Co3Mn2Si (#164) by DFT-r2SCAN => current spin polarization P (majority minus minority) 100 %, smallest principal value of the plasma frequency tensor 3.36 eV, max. eigenvalue of the ωp tensor 3.97 eV, ρλ 20.9 10⁻¹⁶ Ω m², resistivity–mean free path product along the most favorable axis 17.3 10⁻¹⁶ Ω m², highest ρλ among the transport axes 23.4 10⁻¹⁶ Ω m²
perovskite MnCaO3 (#62) by DFT-r2SCAN (remark: without LO-TO splitting) => top zone-centre optical mode 778 cm^-1
AuOCl (#148) by r²SCAN+rVV10 => magnetic moment 0.00 Bohr magnetons per atom
AlGaCo (#47) by DFT-r2SCAN => shear modulus of elasticity 78 GPa, Young's modulus 196 GPa
Ga3Hf3C5 (#194) by DFT-r2SCAN => E_f -0.38 eV atom⁻¹
(20-1)-oriented InPt surface (#12) by DFT-r2SCAN => E_vac − EF 4.43 eV
Pt2S3 (#166) by r²SCAN+D4 => bulk elastic modulus 55 GPa
CaV2O10P2 (#43) by r²SCAN+U => atomic volume 11.1 Å3/atom [lab value: volume 11.15 Å³/atom (293 K, diffraction)]